Calculated properties

compound  symmetry  case  experiment  functional  remark  calculated smallest direct gap [eV]
rhombohedral CdO$_3$Sn  R32, #155  -  CdO3Sn (Pnma): optical gap 3.0 eV (at an unstated temperature)  HSE06@PBE  -  2.136
4H-CSi  P6$_3$mc, #186  uniaxial [1$\bar{1}$00] strain of +2.4%  unstrained CSi (cubic, F-43m): smallest direct gap 6.0 eV (300 K)  LDA  -  3.208
γ-F$_2$Sn  P4$_1$2$_1$2, #92  -  -  PBE0@PBE  -  5.547
orthorhombic LiNbO$_3$  Amm2, #38  -  LiNbO3 (R3c): smallest direct gap 3.9 eV (single crystal, 298 K, direct transition)  PBEsol  -  3.274
orthorhombic MoO$_9$W$_2$  Cmmm, #65  +2% (010) biaxial strain, out-of-plane dimension fixed  -  WC  -  0.904
trigonal In<sub>4</sub>Te<sub>2</sub>SeS  P3m1, No. 156  -  -  PBE0  -  1.482
monoclinic Al$_4$As$_5$Ga$_4$P$_3$  Pm, #6  uniaxial [010] strain of +0.8%  -  PBEsol  -  0.972
TeSe5  C2  +2.4% biaxial strain in the (001) plane, other dimensions held  -  HSE06@PBE  -  0.839
YSc2AlN4  Cm  +1.5% biaxial strain in the (100) plane  -  r2SCAN  -  1.754
monoclinic MoS$_2$Se$_2$W  Pm, #6  -1.5% (001) biaxial strain  MoS2Se2W (alloy, P63/mmc): optical gap 1.74 eV (nanostructure, UV-Vis absorbance)  PBE0@PBE  -  2.331
half-Heusler BiCoHf  -  -  -  GW (G₀W₀@PBE)  doubtful: the step to a band edge, which was taken from another method's bands, may not hold here  1.607
monoclinic O$_8$SiTi$_3$  P2/m, #10  -  -  PBE  -  1.476
orthorhombic GeO$_6$Si$_2$  C222, #21  uniaxial [010] strain of +1%  -  PBE0@PBE  -  7.359
HfSnO4  I41md  at 15 GPa  -  HSE06@PBE  -  4.688
trigonal AlAsGaSb  P3m1, #156  P = 4 GPa  -  r2SCAN  doubtful: the gap is so narrow that the bands may be crossed or inverted  0.082
trigonal Mg$_6$S$_3$SeTe$_2$  P31m, #157  +1% (0001) biaxial strain, out-of-plane dimension fixed  -  mBJ  -  3.146
rhombohedral Al$_2$LaLuO$_6$  R32, #155  uniaxial [0001] strain of +2%  -  PBEsol  -  4.881
AgBr$_4$Ga  -  freestanding sheet  -  HSE06  -  2.686
inverse perovskite BaF$_3$Li  -  -  optical gap 10.08 eV (single crystal, VUV absorption edge)  GW (G₀W₀@PBE)  -  9.836
rhombohedral Pb$_7$S$_4$Se$_3$  R$\bar{3}$m, #166  -  -  PBE  -  0.461
LuScGaN3  I4mm  -  -  PBE  -  0.329
monoclinic Al$_2$GaN$_4$Sc  Pm, #6  +1.5% (010) biaxial strain  -  r2SCAN  -  3.722
hexagonal AlBN$_2$  P$\bar{6}$m2, #187  keeping the FeBN$_2$ lattice  -  LDA  -  2.119
cubic AlN  F$\bar{4}$3m, #216  -  AlN (F-43m): smallest direct gap 5.93 eV (film, spectroscopic ellipsometry)  r²SCANh  -  5.498
chalcopyrite CuGaSe$_2$  I$\bar{4}$2d, #122  P = 6 GPa  CuGaSe2 (chalcopyrite, I-42d) at ambient pressure: band gap 1.67 eV (direct)  SCAN  -  0.727
tetragonal OSZr  P$\bar{4}$m2, #115  -  -  PBE+D3(BJ)  -  1.502
HfTiSe4  P21/m  -  -  PBEsol+U  -  0.662
orthorhombic As$_2$Br$_3$Ca$_6$Cl$_3$  Pmmm, #47  -4.5% (001) biaxial strain  -  HSE06  -  2.244
Mo2SeTe3  P3m1  -3% uniaxial strain along [0001], other dimensions held  -  rev-vdW-DF2  -  0.835
trigonal ordered Ge$_{0.5}$Si$_{0.5}$C  P3m1, #156  +2.4% (11$\bar{2}$0) biaxial strain  -  HSE06  -  4.490
tetragonal LaO$_8$V$_2$Y  I$\bar{4}$m2, #119  -  -  HSE06  -  4.517
trigonal ordered Zr$_{0.5}$Ti$_{0.5}$S$_2$  P$\bar{3}$m1, #164  +1.2% (0001) biaxial strain  -  HSE06  doubtful: the step to a band edge, which was taken from another method's bands, may not hold here  0.991